{"formula": "CoCu3Ni4", "sg": "#10", "case": "neutral N interstitial, 32 atoms per supercell", "xc": "HSE06", "DOS near E_F (about ±0.4 eV) [states/eV per atom]": 0.227, "largest on-site spin moment [μB]": 2.187}
{"formula": "CsO4OsRb", "sg": "#82", "case": "K substituting for Rb, substituted fraction x = 1/4", "xc": "r2SCAN", "a [Å]": 6.673, "unit-cell edge length c [Å]": 8.356, "average distance from the dopant site to its 4 nearest neighbors [Å]": 2.662, "relative change in mean atomic volume [%]": -1.140}
{"formula": "MgZnIn", "sg": "P-6m2", "case": "(11-20) surface, 9.3 Å film", "xc": "r2SCAN", "remark": "doubtful", "DOS near E_F (about ±0.2 eV) [states/eV per atom]": 0.441}
{"formula": "In2PdSr2", "sg": "#12", "xc": "LDA", "DOS near E_F (about ±0.2 eV) [states/eV per atom]": 0.610}
{"formula": "GaReSi", "sg": "#129", "case": "(110) surface, d_slab = 6.7 Å", "xc": "PBEsol", "surface energy γ [J/m2]": 2.21}
{"formula": "Y4ScSb5", "sg": "I4/m", "xc": "PBEsol", "remark": "without LO-TO splitting", "top zone-centre optical mode [cm⁻¹]": 196}
{"formula": "MoTa3", "sg": "#225", "case": "neutral antisite Mo on the Ta sublattice (next to 4 Mo and 4 Ta), Ta-rich environment, 32 atoms per supercell", "xc": "r2SCAN", "formation enthalpy [eV]": 0.05}
{"formula": "CdS4Zn3", "sg": "#8", "case": "(010) surface, d_slab = 7.7 Å", "xc": "HSE06", "calculated energy gap [eV]": 3.46, "observed": "Cd0.25Zn0.75S (alloy, P63mc): band gap 3.2 eV (film, optical absorption)"}
{"formula": "S4SnZr", "sg": "#4", "case": "(100) surface, d_slab = 6.2 Å", "xc": "PBEsol", "ionization potential (IP) [eV]": 6.61}
{"formula": "CaMo2O4", "sg": "#74", "case": "W substituting for Mo, substituted fraction x = 1/8", "xc": "r2SCAN", "substitution energy [eV]": 0.87}
{"formula": "As2W", "sg": "#12", "xc": "vdW-DF-cx", "DOS near E_F (about ±0.4 eV) [states/eV per atom]": 0.406}
{"formula": "ZrNbAlC", "sg": "P63mc", "case": "Ge substituting for Al, 1 in 8", "xc": "PBEsol", "DOS near E_F (about ±0.4 eV) [states/eV per atom]": 0.351}
{"formula": "K2NiF4-type O4RuSr2", "xc": "HSE06", "remark": "doubtful: it includes the strain energy of another functional's geometry", "formation enthalpy [eV atom⁻¹]": -2.07}
{"formula": "CuFe4Ni3", "sg": "#65", "xc": "PBEsol", "Ni3Cu5–Ni3Fe5 mixing energy (Cmmm endmembers as reference) [meV per atom]": -8.636, "Poisson's ratio (Hill)": 0.296, "longitudinal wave velocity of the polycrystalline aggregate [km/s]": 6.096, "isotropic aggregate V_S [km/s]": 3.283, "Debye temperature from elastic wave velocities [K]": 492.2}
{"formula": "V2Co2Au", "sg": "P4/mbm", "case": "neutral Au vacancy, 30-atom cell", "xc": "HSEsol", "DOS near E_F (about ±0.4 eV) [states/eV per atom]": 0.566}
{"formula": "AlHfNbO6", "sg": "#102", "case": "neutral antisite Nb on the Hf sublattice, 36 atoms per supercell", "xc": "HSE06", "mean outward displacement of first-shell atoms from the defect site [Å]": -0.060, "largest host-atom relaxation distance [Å]": 0.134}
{"formula": "IrNi2", "sg": "#139", "case": "(001) surface, d_slab = 5.1 Å", "xc": "rVV10", "WF [eV]": 5.13}
{"formula": "AsB3PSb", "sg": "#8", "xc": "GLLB-SC", "CBM effective mass [m_e]": 0.30}
{"formula": "AsBa2NZn", "sg": "#11", "case": "Cu substituting for Zn, substituted fraction x = 1/8", "xc": "PBEsol", "calculated largest eigenvalue gap in the neighborhood of the Fermi level [eV]": 0.409, "calculated highest occupied to lowest unoccupied eigenvalue gap [eV]": 0.000}
{"formula": "Ni7Cu2", "sg": "P-31m", "case": "neutral Ni vacancy (next to 6 Cu and 6 Ni), 27-atom cell, Ni-rich", "xc": "r2SCAN", "formation enthalpy [eV]": 1.22}
{"formula": "C5Ge2Si7", "sg": "#44", "case": "Sb substituting for Ge, substituted fraction x = 1/4", "xc": "r2SCAN", "a [Å]": 3.117, "unit cell dimension b [Å]": 25.47, "unit-cell edge length c [Å]": 4.705, "average distance from the dopant site to its 4 nearest neighbors [Å]": 2.654, "relative change in mean atomic volume [%]": 5.508}
{"formula": "AlCu6Ti", "sg": "#25", "case": "Si substituting for Al, substituted fraction x = 1/4", "xc": "MACE-MPA-0 (machine-learned potential)", "substitution energy [eV]": 0.65}
{"formula": "CrMo2N4V", "sg": "#156", "case": "(11-20) surface, d_slab = 4.2 Å", "xc": "LDA", "remark": "doubtful: it includes the strain energy of another functional's geometry", "surface energy γ [J/m2]": 3.17}
{"formula": "GeMg4Rh5", "sg": "#123", "case": "(110) surface, d_slab = 8.6 Å", "xc": "PBEsol", "DOS near E_F (about ±0.2 eV) [states/eV per atom]": 0.801}
{"formula": "HfS8Sn2Ta", "sg": "#12", "case": "Al substituting for Sn, substituted fraction x = 1/4", "xc": "r2SCAN+D3(BJ)", "DOS near E_F (about ±0.4 eV) [states/eV per atom]": 0.309}
{"formula": "AlTa", "sg": "#194", "xc": "PBEsol", "volume [A^3/atom]": 16.8}
{"formula": "Mn8Ta3Ti", "sg": "#156", "case": "neutral vacancy on the Mn sublattice (site 1 of 4), 36-atom simulation cell, with respect to the elemental phases", "xc": "PET-OMat-S (machine-learned potential)", "formation enthalpy [eV]": 2.48}
{"formula": "AlN", "sg": "P42/mnm", "xc": "HSE06", "calculated largest eigenvalue gap in the neighborhood of the Fermi level [eV]": 5.217, "calculated highest occupied to lowest unoccupied eigenvalue gap [eV]": 5.217, "observed": "AlN (phase not stated): band gap 6.2 eV (298 K, second group's measurement, ±0.1 eV, optical absorption)"}
{"formula": "Co3Ni2Pd", "sg": "#123", "case": "(110) surface, d_slab = 3.5 Å", "xc": "r2SCAN", "surface energy γ [J/m2]": 2.13}
{"formula": "C3SiTa3Ti", "sg": "#8", "xc": "r2SCAN", "Debye temperature from elastic wave velocities [K]": 431.3}
{"formula": "Bi2Mg4N", "sg": "#139", "xc": "PBEsol", "min. optical phonon freq. at Γ (imag. as negative) [cm⁻¹]": 54.42}
{"formula": "Fe5Pt3Pd2", "sg": "P4/mmm", "case": "(101) surface, 10.6 Å film", "xc": "PBEsol", "DOS near E_F (about ±0.2 eV) [states/eV per atom]": 0.807, "spin polarisation of the electronic states near the Fermi level [%]": -52.91, "largest on-site spin moment [μB]": 3.073}